DFT results

CrSi (P2₁2₁2₁) / DFT-r2SCAN / mean atomic volume: 11.8 Å^3/atom [lab value: CrSi (P213): volume = 12.33 Å³/atom (diffraction)]
Se₂SnTe₆Zr₃ (P2/m) / mBEEF (remark: doubtful: it includes the strain energy of another functional's geometry) / E_f: -0.84 eV/atom
IrMoO₅ (Pmma) / DFT-r2SCAN / E_f: -1.43 eV/atom
MgSe₄Sn₂Sr (Cmmm) / DFT-PBEsol / energy relative to the ordered P2/m structure: -66.48 meV per atom